| crystal | space group | case | theory | remark | V/N [Å³/atom] | expt. |
|---|---|---|---|---|---|---|
| Zr2Cd | P6_3/mmc | - | MACE-MPA-0 (machine-learned potential) | - | 22 | - |
| CrCoGe | P63/mmc | - | r²SCAN | - | 13 | volume 12.43 Å³/atom (300 K, diffraction) |
| YZr3 | P4/mmm | - | r²SCAN | - | 26 | - |
| K3RbLi2Bi2 | Pm | - | MACE-MPA-0 (machine-learned potential) | - | 38 | - |
| Ta2NbV3Mn6 | Cmmm | - | GGA-PBEsol | doubtful: it relaxed to a cell whose proportions differ from the given one's by over 8% | 13 | - |
| SrLiBi | I41md | - | HSE | - | 30 | - |
| ScPd2Mg2 | P-3m1 | - | PET-OMAD-S (machine-learned potential) | - | 19 | - |
| ordered GaP0.25Sb0.75 | P-4m2 | - | PET-OMat-S+D3(BJ) (machine-learned potential) | - | 26 | - |
| CaAuLi | Cm | - | optB86b-vdW | - | 22 | - |
| CsKLi2ZrSe4 | P2 | -2% [100] uniaxial strain | r²SCAN | - | 31 | - |
| Sn3As2SeS5 | P1 | - | PET-OMat-S (machine-learned potential) | - | 27 | - |
| BaB2ZrO6 | R-3 | - | r²SCAN | - | 13 | BaB2ZrO6 (R3c): volume 13.07 Å³/atom (diffraction) |
| ordered Al0.25In0.75P | P-43m | - | r²SCAN | - | 24 | - |
| ScCo2Al | Fm-3m | - | PET-OMat-S (machine-learned potential) | - | 13 | - |
| ScAlBi2O6 | Cm | - | r2SCAN+D3(BJ) | - | 13 | - |
| 2H-vanadium ditelluride | - | - | r2SCAN+rVV10 | - | 26 | VTe2 (C2/m): volume 24.47 Å³/atom (diffraction) |
| Sr4ZnCdP2As2 | Pm | - | GGA-PBEsol | - | 28 | - |
| AuCrS2 | R-3m | - | r2SCAN50 | - | 19 | AuCrS2 (R3m): volume 18.78 Å³/atom (diffraction) |
| HfZr3O8 | I-42m | - | GGA-PBEsol | - | 11 | - |
| Pt2PdCu3 | P4/mmm | - | GGA-PBEsol | - | 13 | - |
| Rb2KNaAu4Se2S2 | Imm2 | - | PBE0 | - | 31 | - |
| Ca2RuZn3 | R-3m | - | GGA-PBEsol | - | 18 | - |
| MgCdMo2N4 | P-3m1 | - | PET-OMat-S (machine-learned potential) | - | 11 | - |
| SrMg3S4 | P4/mmm | - | r²SCAN | - | 21 | - |
| HfPtGe | P6_3mc | - | r²SCAN | - | 18 | - |
| MgCd2WO6 | R3 | - | r²SCAN | - | 12 | - |
| BiInSb2S6 | Cm | under 4 GPa | PET-OMat-S+D3(BJ) (machine-learned potential) | - | 22 | - |
| K2CdFCl3 | Immm | - | GGA-PBEsol | - | 26 | - |
| K2ZnCdSTe2 | Cm | - | PET-OMAD-S (machine-learned potential) | - | 31 | - |
| TiPt4Al | Cmmm | biaxially strained by +2% in the (001) plane | r²SCAN | - | 15 | - |
| Pb3Zn3Se5Te | P3m1 | - | PET-OMAD-S (machine-learned potential) | - | 30 | - |
| Ta7NbPt4 | I4mm | - | r²SCAN | - | 17 | - |